hybrid DFT (HSE06) run on LuTaO4 (C2/m) finished: lattice constant a = 13.33 Å, lattice constant b = 3.948 Å, lattice constant c = 7.034 Å
HISS run on ScGe (Pnma), Pb substituting for Ge, 6.25% Pb finished: density of states within about 0.4 eV of the Fermi level = 0.345 states/eV per atom
rev-vdW-DF2 run on VSn2TaTe5Se3 (Pm) finished: volume = 27.3 Å³/atom
SevenNet-l3i5 (machine-learned potential) run on Cs2CaClI3 (Immm), (010) surface, 15.1 Å film finished: surface energy = 0.08 J/m2
DFT (LDA) run on Cs2ZrCl4Br2 (C2/m) (remark: doubtful: it includes the strain energy of another functional's geometry) finished: formation energy = -2.16 eV/atom
r2SCAN+D3(BJ) run on Sb8Te3 (R-3m) finished: lattice constant a = 4.311 Å, lattice constant c = 64.53 Å; vs measured: a = 4.271, c = 63.896 Å (powder, 90 K, diffraction)
rMS-RPBEl run on InVO4-V, copper incorporated on the indium sublattice, 1/4 substitution finished: net spin moment of the cell = 2 μB, largest spin moment on one atom = 0.884 μB
DFT (r2SCAN) run on Hf2TiNi2 (Immm), (001) surface, 12.6 Å film finished: mean distance to the nearest neighbour = 2.479 Å, distance between the film's outermost nuclei = 11.46 Å, shortest distance between two atoms = 2.364 Å
hybrid DFT (HSE06) run on IrPt4Pd3 (C2/m), neutral palladium-on-iridium antisite defect, 32-atom supercell, referenced to the pure elements (remark: doubtful: it includes the strain energy of another functional's geometry) finished: formation energy = -0.42 eV
SevenNet-l3i5 (machine-learned potential) run on HgP2 (Pna21), (100) surface, 19.6 Å film finished: surface energy = 0.17 J/m2
DFT (LDA) run on Ca2Y4AlGaO2 (I4/mmm) finished: volume = 19.9 Å³/atom
DFT-PBEsol run on Ca2PtNiN (P4/mmm), neutral nickel monovacancy, 30-atom supercell, referenced to the pure elements finished: formation energy = 2.16 eV
BEEF-vdW run on Pd7Cu3 (C2/m), neutral Pd vacancy (site 2 of 4), 30-atom cell finished: density of states within about 0.4 eV of the Fermi level = 1.032 states/eV per atom
DFT-PBEsol run on Mg2Y3Sc(101) (P4/mmm), slab thickness = 7.0 Å finished: density of states within about 0.2 eV of the Fermi level = 1.570 states/eV per atom
r2SCAN+SOC run on half-Heusler ZrIrAs (F-43m), (110) surface, 12.9 Å film (remark: doubtful: it includes the strain energy of another functional's geometry) finished: surface energy = 1.82 J/m2
MACE-MPA-0 (machine-learned potential) run on Hf4CrN3 (P6_3/mmc) finished: formation energy = -1.23 eV/atom